First-principles data

Crystal, Symmetry, Case, Functional, Result, expt.
Cs4La3YSe8, "R-3m, No. 166", -, HSE, computed band gap including spin-orbit coupling 2.69 eV, -
Zn7Be24GeTe32, "P-43m, No. 215", -, r²SCANh, computed band gap including spin-orbit coupling 1.66 eV; crystal density 5.17 g/cm³; formation energy ΔEcp relative to the most competing phases 43 meV/atom, -
Cu12Sb3AsS16, "Amm2, No. 38", -, HSE, computed band gap including spin-orbit coupling 0.47 eV, -
In12Ga11Si2P23, "P3m1, No. 156", -, HSE, computed band gap including spin-orbit coupling 0.49 eV; crystal density 4.37 g/cm³; formation energy ΔEcp relative to the most competing phases 67 meV/atom, -
(NO2)8(PBrF5)(PF6)7, "Cmm2, No. 35", -, HSE06+D3, computed band gap including spin-orbit coupling 2.74 eV; crystal density 2.52 g/cm³; formation energy ΔEcp relative to the most competing phases 27 meV/atom, -
Mg16Cd7SnSe8S16, Pm, -, HSEsol, computed band gap including spin-orbit coupling 1.89 eV; crystal density 3.47 g/cm³; formation energy ΔEcp relative to the most competing phases 83 meV/atom, -
ordered In0.5Ga0.5N, "P-4m2, No. 115", "temperature: 300, carriers: electrons, doping: 19", r²SCAN's bands with HSE06's correction to the gap (with spin-orbit coupling), computed band gap including spin-orbit coupling 1.12 eV, "In0.5Ga0.5N (alloy, wurtzite, P63mc): band gap 1.75 eV (film, 295 K, optical absorption)"
Na15Ag(CN2)8, "Cm, No. 8", -, HSE, computed band gap including spin-orbit coupling 3.88 eV, -
ordered Ge0.75Si0.25Nb2Te4, "P-1, No. 2", -, HSE, computed band gap including spin-orbit coupling 0.21 eV, -
Cs8NiPt3As8, "C2/m, No. 12", -, HSE, computed band gap including spin-orbit coupling 1.50 eV; crystal density 5.58 g/cm³; formation energy ΔEcp relative to the most competing phases -2 meV/atom, -
Cd9In14GeS32, C2/m, -, HSE, computed band gap including spin-orbit coupling 1.63 eV, -
PdHf15O32, "P1, No. 1", -, HSE, computed band gap including spin-orbit coupling 3.27 eV, -
Lu6Y4Te15, "C2/m, No. 12", "temperature: 300, carriers: electrons, doping: 19", r²SCAN's bands with HSE06's correction to the gap (with spin-orbit coupling), computed band gap including spin-orbit coupling 0.94 eV, -
RuC16S7F48, "Cm, No. 8", -, HSE, computed band gap including spin-orbit coupling 2.91 eV, -
Zn4Be12PoSe15, R3m, -, r²SCANh, computed band gap including spin-orbit coupling 2.74 eV; crystal density 4.83 g/cm³; formation energy ΔEcp relative to the most competing phases 56 meV/atom, -
BiMg7AlTe7, R3m, -, HSE, computed band gap including spin-orbit coupling 1.10 eV, -